First-principles data

DFT-PBEsol gives TiNbSi$_2$As$_2$ (P4mm, No. 99) a bulk modulus of 152 GPa. DFT-r2SCAN gives MgYNi$_2$Si$_2$ (P$\bar{3}$m1, No. 164) a resistivity times mean free path, ρλ (along c) of 18.44 10⁻¹⁶ Ω m². PET-OMAD-S (machine-learned potential) predicts that Ga2BP3 (P3m1) has an energy of formation of -0.20 eV per atom. DFT-PBEsol predicts that Sn$_2$PbSi (P3m1, No. 156) (at a pressure of 3 GPa) has a volume of 30.2 Å³ per atom. RPA@r2SCAN gives C4VMo7 (P3m1) an energy of formation of -0.14 eV per atom. vdW-DF-cx gives NaLaVO$_4$ (P4/nmm, No. 129) (remark: not the ground state) a net moment of 0.11 μB per atom. DFT-r2SCAN predicts that BaSr2O3 (P-3m1) (remark: without LO-TO splitting) has a top optical phonon of 433 cm⁻¹. Measurements on KMgBi (P4/nmm) at ambient pressure find a = 4.881, c = 8.377 Å (295 K, powder X-ray diffraction). DFT-r2SCAN gives KMgBi (P4/nmm, No. 129) (at a pressure of 4 GPa) a lattice constant a of 4.714 Å, a lattice constant c of 7.976 Å, a density of 5.104 g/cm³, a mean distance to the nearest neighbour of 3.092 Å, a shortest distance from K to its first shell of neighbours of 3.449 Å and a longest distance from K to its first shell of neighbours of 3.671 Å. HISS predicts that LaCu4Pd (F-43m) (on the lattice of LaPt4Pd) has a density of states within about 0.2 eV of the Fermi level of 0.634 states/eV per atom. Experiment gives unstrained Si3N4 (Fd-3m) a band gap of 4.85 eV (powder, soft X-ray emission and absorption). DFT-HSE06 predicts that gamma-Si3N4 (Fd-3m) (+1.6% uniaxial strain along [001]) has a calculated band gap of 4.62 eV. DFT (LDA) gives Co$_2$In$_3$ (P$\bar{3}$m1, No. 164) a volume of 16.7 Å³ per atom. DFT-HSE06 gives L12-ordered Cu$_3$Ag a calculated band gap of 0.00 eV.